Q: What does GGA-PBEsol give for SrBi2Al2O7 (#155) (remark: without LO-TO splitting)?
A: The highest phonon wavenumber at q = 0 (without LO–TO splitting) is 909 cm-1.

Experiment gives unstrained BaAu2O4 (I41/a) a volume of 15.14 Å³/atom (diffraction).
Task: estimate the BEEF-vdW result for BaAu2O4 (#88) (uniaxial strain ∥ [001]: +1.2%).
Answer: volume 16.1 Å³/atom

Task: estimate the MACE-MPA-0 (machine-learned potential) result for Ti3Si5 (#189).
Answer: volume 14.7 Å³/atom

Task: estimate the GGA-PBEsol result for Pt2CuAl (#123).
Answer: ΔHf -0.71 eV/atom